Calculated properties

DFT (PBE) gives copper indium phosphorus selenide in #159 a volume of 28 Å³ per atom.

r²SCAN+rVV10 gives PbTlSbO3 in #2 a calculated band gap of 1.3 eV.

PBE+U predicts that Mn3VO4 in Pm-3m has a net moment of 0.0 μB per atom.

DFT (r2SCAN) gives dititanium carbide in #227 an energy of formation of -0.7 eV per atom.

r²SCAN+rVV10 predicts that Rb3As7 in Cc has a volume of 33 Å³ per atom. Experiment gives Rb3As7 (P21/c) a volume of 33.38 Å³/atom (diffraction).

DFT (r2SCAN) gives SnCdBa in #194 a net moment of 0.0 μB per atom.

DFT (PBE) gives IrRhMn2 in #123 a density of 12.58 g/cm³, an energy above competing phases of 1 meV/atom, a cohesive energy of 5.50 eV/atom and a states at Fermi level of 0.52 per eV per atom.

r²SCAN+rVV10 predicts that VTlF3 in #194 has a largest atomic moment of 2.13 μB, a magnetisation of 0.00 T and a lead of parallel spins over the best other order of -147 meV per magnetic atom.

hybrid DFT (HSE06) gives lanthanum orthoniobate in #88 a calculated least direct gap of 5.93 eV, a density of 5.80 g/cm³ and an energy above competing phases of -84 meV/atom. Experiment gives LaNbO4 (monoclinic fergusonite, C2/c) a band gap of 4.35 eV (powder, UV-vis diffuse reflectance). Experiment gives LaNbO4 (monoclinic, C2/c) a density of 5.906 g/cm³ (powder, X-ray density, XRD unit cell).

DFT (r2SCAN) gives Hf4Fe2In3Sn2 in P2/m a net moment of 0.0 μB per atom.

DFT (PBE) predicts that CaY2Ni3Sb3 in P3m1 has a volume of 22 Å³ per atom.

r²SCAN+U predicts that Ni3K4F12 in #139 has a density of 3.65 g/cm³, an energy above competing phases of 33 meV/atom and a states at Fermi level of 0.07 per eV per atom.